First-principles data

CsCl-type ScAu was studied in PET-OMAD-S (machine-learned potential), where its G$_H$ equals 39.21 GPa, its Hill-averaged Young's modulus equals 105.0 GPa, its elastic stiffness coefficient c$_{11}$ equals 142.0 GPa, its elastic stiffness coefficient c$_{12}$ equals 91.41 GPa, its elastic stiffness coefficient c$_{44}$ equals 52.60 GPa and its Hill-averaged Poisson ratio equals 0.338.

As measured, unstrained NaRhO2 (R-3m) has a band gap of 1.8 eV (298 K, UV-vis diffuse reflectance). O3-NaRhO$_2$ ((0001) plane strained biaxially by +3%) was studied in HSE06@PBE, where its theoretical bandgap equals 2.72 eV.

Within DFT-PBE, L12 Pt$_3$In in Pm-3m is found to have a ΔE$_f$ of -0.36 eV atom⁻¹.

cubic intermetallic LiPt$_7$ in Fm-3m was studied in AM05, where its ΔE$_f$ equals -0.23 eV atom⁻¹.

When MgGeN2 (Pna21) is measured, the band gap is 4.28 eV (film, optical transmittance). MgGeN2 in P3m1 (+1.5% biaxial strain in the (0001) plane) was studied in hybrid DFT (HSE06), where its theoretical minimum direct energy gap equals 1.237 eV.

In experiments on unstrained LiI (Fm-3m), the band gap is 5.9 eV. Within PBE+D3, rock-salt LiI ((001) plane strained biaxially by -0.75%) is found to have a theoretical minimum direct energy gap of 4.378 eV.

Experiment gives BeO (P63mc) at ambient pressure a bulk modulus of 240 GPa. wurtzite BeO in P6$_3$mc (pressurized to 12 GPa) was studied in DFT-PBEsol, where its bulk elastic modulus equals 261 GPa.

Within LDA (VWN), rhombohedral BAlN$_2$ in R-3m is found to have a theoretical bandgap of 2.69 eV.

Experiment gives unstrained Rb2Se (Fm-3m) a volume of 42.97 Å³/atom (diffraction). Within DFT (LDA), antifluorite Rb$_2$Se ((001) plane strained biaxially by +0.75%) is found to have an average volume per atom of 40.2 Å^3/atom.

In the lab, unstrained Pt (Fm-3m) shows a resistivity of 9.81 μΩ cm (bulk). Pt in Fm-3m (+2.4% shear strain between [110] and [001]) was studied in DFT (r2SCAN), where its electron-phonon resistivity at 300 K equals 10.2 uOhm cm.

Within r2SCAN+D3(BJ), GeC in R-3m (+3% uniaxial strain along [1-100]) is found to have a harmonic mean of the directional hole effective masses of 0.286 m0.

When unstrained C (diamond, Fd-3m) is measured, the highest zone-centre phonon is 1332 cm⁻¹ (single crystal, Raman). cubic C in Fd-3m (uniaxial [001] strain of +1.6%) was studied in PET-OMAD-S (machine-learned potential) (remark: without LO-TO splitting), where its top zone-centre optical mode equals 1274 cm^-1.

Experiment gives Y (P63/mmc) a resistivity of 60.2 μΩ cm (α, 293 K). hcp Y was studied in DFT (r2SCAN), where its electron-phonon resistivity at 300 K equals 60.5 uOhm cm.

When ZnF2 (P42/mnm) is measured, the band gap is 7.0 eV. Within HSE06@PBE, rutile ZnF2 in P42/mnm is found to have a theoretical bandgap of 6.06 eV.

rhombohedral ScGaN$_2$ (scandium gallium nitride) in R-3m (pressurized to 8 GPa) was studied in DFT-PBEsol, where its electron band mass equals 0.47 m0.

hexagonal MgMoN$_2$ (magnesium molybdenum nitride) in P6$_3$/mmc ((0001) plane strained biaxially by +2%) was studied in GW (G0W0 from PBE), where its theoretical bandgap equals 0.88 eV.

Experiment gives unstrained Al (Fm-3m) a plasma energy of 14.76 eV (Drude parameter), a plasma energy of 15.2 eV (from fit of measured dielectric function to free-electron model, optical), a plasma energy of 12.5 eV (by fitting optical data) and a product of resistivity and mean free path of 7.6 10⁻¹⁶ Ω m² (single crystal, by Fuchs' model, residual resistivity against thickness). Al ((001) plane strained biaxially by -0.75%) was studied in DFT-PBEsol, where its density of states N(E) averaged over approximately E$_F$ ± 0.2 eV equals 0.382 states/eV per atom, its mean carrier speed at the Fermi energy equals 14.86 10⁵ m/s, its Drude plasma energy ħω_p averaged over directions equals 12.44 eV, its ω$_p$ (basal plane) equals 12.41 eV, its unscreened plasma frequency along c equals 12.50 eV and its ρ$_{0λ}$ averaged over transport directions equals 5.006 10⁻¹⁶ Ω m².

As measured, KMgF3 (Pm-3m) at ambient pressure has a volume of 12.67 Å³/atom (diffraction). perovskite KMgF$_3$ (pressurized to 9 GPa) was studied in DFT-PBE, where its average volume per atom equals 12.2 Å^3/atom.

tetragonal HfSiC$_2$ in P-4m2 ((001) plane strained biaxially by +2%, remaining dimensions unchanged) was studied in DFT-PBE, where its strain energy E$_s$ equals 10.73 meV atom⁻¹ and its mean biaxial stress (tension positive) equals 6.791 GPa.

Li4ClF3 in Pm-3m was studied in DFT-PBEsol, where its G$_H$ equals 37.27 GPa, its Hill-averaged Young's modulus equals 91.23 GPa, its highest phonon frequency at q = 0 for the cell used in the calculation equals 634.4 cm^-1, its Hill-averaged Poisson ratio equals 0.224, its longitudinal sound velocity v$_l$ (polycrystalline) equals 6.641 km s⁻¹ and its S-wave velocity of the polycrystalline material equals 3.961 km s⁻¹.

trigonal CaGaGeH in P3m1 was studied in PET-OMAD-S (machine-learned potential), where its G$_H$ equals 33.35 GPa, its Hill-averaged Young's modulus equals 82.99 GPa, its elastic stiffness coefficient c$_{11}$ equals 130.9 GPa, its elastic stiffness coefficient c$_{12}$ equals 46.58 GPa, its elastic stiffness coefficient c$_{13}$ equals 27.08 GPa and its elastic stiffness coefficient c$_{33}$ equals 62.81 GPa.

Measurements on MgO (cubic, Fm-3m) at ambient pressure find a band gap of 7.5 eV. Within DFT-PBEsol, MgO (magnesium oxide) (pressurized to 3 GPa) is found to have a theoretical minimum direct energy gap of 4.812 eV.

VAs in P63/mmc was studied in DFT-PBE, where its average volume per atom equals 15.3 Å^3/atom.

Experimentally, Lu (P63/mmc) at ambient pressure has a Young's modulus of 68.6 GPa (CRC handbook value) and a C12 of 32 GPa (single crystal, ultrasonic). Experimentally, Lu (hcp, P63/mmc) at ambient pressure has a shear modulus of 27.2 GPa and a C11 of 86.23 GPa (single crystal, 300 K). Within DFT-PBEsol, hexagonal close-packed Lu (pressurized to 1.5 GPa) is found to have a density of states N(E) averaged over approximately E$_F$ ± 0.2 eV of 1.540 states/eV per atom, a mean carrier speed at the Fermi energy of 3.463 10⁵ m/s, a G$_H$ of 37.83 GPa, a Hill-averaged Young's modulus of 92.65 GPa, an elastic stiffness coefficient c$_{11}$ of 107.8 GPa and an elastic stiffness coefficient c$_{12}$ of 33.49 GPa.

tetragonal intermetallic RhPtNiAl$_3$ in P4mm was studied in PET-OMat-S (machine-learned potential) (remark: without LO-TO splitting), where its top zone-centre optical mode equals 349 cm^-1.

Si2GeSn in Fmm2 was studied in DFT-PBE, where its theoretical bandgap equals 0.00 eV.

When TiAl3 (I4/mmm) is measured, the Debye temperature is 681 K (single crystal, 295 K, from elastic constants, ultrasonic velocities). D022 TiAl$_3$ was studied in DFT (r2SCAN), where its Debye temperature from elastic constants equals 697.6 K.

Within DFT-PBEsol, tetragonal TiWGe$_2$ (titanium tungsten germanide) in P4mm is found to have an elastic stiffness coefficient c$_{13}$ of 118.6 GPa, an elastic stiffness coefficient c$_{33}$ of 345.7 GPa, an elastic stiffness coefficient c$_{44}$ of 81.80 GPa, a Drude plasma energy ħω_p averaged over directions of 5.067 eV, an ω$_p$ (basal plane) of 5.786 eV and an unscreened plasma frequency along c of 3.171 eV.

hexagonal TaNbC$_2$ (tantalum niobium carbide) in P-6m2 was studied in MACE-MPA-0 (machine-learned potential), where its G$_H$ equals 82.27 GPa, its Hill-averaged Young's modulus equals 226.4 GPa, its elastic stiffness coefficient c$_{11}$ equals 447.5 GPa, its elastic stiffness coefficient c$_{12}$ equals 221.9 GPa, its elastic stiffness coefficient c$_{13}$ equals 202.0 GPa and its elastic stiffness coefficient c$_{33}$ equals 604.0 GPa.

Experiment gives RbI (Fm-3m) a band gap of 6.37 eV. Within DFT-PBEsol, NaCl-type RbI is found to have a theoretical minimum direct energy gap of 3.785 eV.

As measured, PtGa2 (Fm-3m) has a volume of 17.21 Å³/atom (diffraction). fluorite-type PtGa$_2$ in Fm-3m was studied in DFT (r2SCAN), where its average volume per atom equals 17.4 Å^3/atom.

Experimentally, ZnTe (F-43m) has a band gap of 2.26 eV. Within HSEsol, ZnTe (zinc telluride) is found to have a theoretical bandgap of 2.11 eV.